Calculated properties

When hexagonal LaCoNi (P-6m2) is calculated with r²SCAN, the DOS within ~0.4 eV of E$_{F}$ is 1.250 states/eV per atom. We ran DFT-LDA on a neutral Ir-on-Rh antisite in Pu2Ir3Rh3B4 (P6/mmm) (24-atom cell) and found that its DOS within ~0.4 eV of E$_{F}$ is 1.127 states/eV per atom, its spin polarisation in the vicinity of the Fermi level is 75.10 %, its net spin magnetization integrated over the cell is 20.76 Bohr magnetons and its max. atomic spin moment m$_{s}$ is 4.784 Bohr magnetons. We ran SOGGA on monoclinic Mo$_{5}$Si$_{3}$ (C2/c) and found that its DOS within ~0.4 eV of E$_{F}$ is 0.636 states/eV per atom. We ran r2SCAN+rVV10 on A15 Ta$_{3}$Au and found that its DOS within ~0.4 eV of E$_{F}$ is 1.065 states/eV per atom. When a Ge-on-Ga substitution (site 1 of 2) in tetragonal Mn$_{5}$ZnGa$_{4}$ (P4/mmm) (25% Ge substitution) is calculated with HSE, the DOS within ~0.4 eV of E$_{F}$ is 0.341 states/eV per atom, the spin polarisation in the vicinity of the Fermi level is -27.02 %, the net spin magnetization integrated over the cell is 20.68 Bohr magnetons and the max. atomic spin moment m$_{s}$ is 4.337 Bohr magnetons. When monoclinic CaMgAl (C2/m) is calculated with GGA-PBEsol, the DOS within ~0.4 eV of E$_{F}$ is 0.585 states/eV per atom. When Ta substituting for Sc in rock-salt ScS (Fm-3m) (1 in 16) is calculated with r2SCAN+SOC, the DOS within ~0.4 eV of E$_{F}$ is 0.556 states/eV per atom. We ran optPBE-vdW on SrPdAs (Cmcm) (remark: doubtful) and found that its DOS within ~0.4 eV of E$_{F}$ is 0.657 states/eV per atom. When a Sb-on-Ge substitution in tetragonal YRu$_{2}$Ge$_{2}$ (I4/mmm) (on 1 of 10 sublattice sites) is calculated with HSE, the DOS within ~0.4 eV of E$_{F}$ is 0.352 states/eV per atom. We ran r2SCAN+SOC on a neutral Zr-site vacancy in monoclinic La$_{2}$ScZrAs$_{4}$ (P2/m) (periodic cell with 32 atoms) and found that its DOS within ~0.4 eV of E$_{F}$ is 0.216 states/eV per atom. When Zr2PtPdAl2 (P-6m2) is calculated with DFT-LDA, the DOS within ~0.4 eV of E$_{F}$ is 0.623 states/eV per atom. When RbMnAs (P4/nmm) is calculated with DFT-LDA, the DOS within ~0.4 eV of E$_{F}$ is 0.403 states/eV per atom and the max. atomic spin moment m$_{s}$ is 3.662 Bohr magnetons. As measured, RbMnAs (P4/nmm) has an ordered moment of 4.05 μB (for Mn, at 10.6 K, by neutron diffraction).